Simulation summary

We ran vdW-DF-cx on BiSbI6 (R3, no. 146) (remark: doubtful) and found that its effective mass of electrons is 0.52 m0.
When Sb2O3 (Fd-3m) is measured, the volume is 17.10 Å³/atom (diffraction). When antimony trioxide (P-3m1, no. 164) is calculated with DFT-PBE, the cell volume per atom is 14.9 A^3/atom.
When Mo2SSe3 (P3m1) is calculated with MS2, the calculated band-gap energy is 0.77 eV.
When K2NaGaAs2 (Ibam, no. 72) is calculated with WC (remark: doubtful), the harmonic average of the effective mass of holes over crystal directions is 0.359 m0.
We ran GFN1-xTB (tight binding) on a sheet of ZrSe2 (+3% uniaxial strain in its plane, at right angles to a shortest lattice vector) and found that its strain energy is 5.262 meV per atom and its uniaxial stress as force per unit width (positive for tension) is 1.278 N/m.
We ran PBE+U on SrCa3V2O9 (P-3m1) and found that its E_form is -2.88 eV/atom.
We ran TPSS on ThInTe (P4/nmm, no. 129) and found that its density of states within about 0.2 eV of the Fermi energy is 0.590 states/eV per atom.
When Mg6S3Se2Te (Cm, no. 8) is calculated with PBE0@PBE, the calculated band-gap energy is 3.59 eV.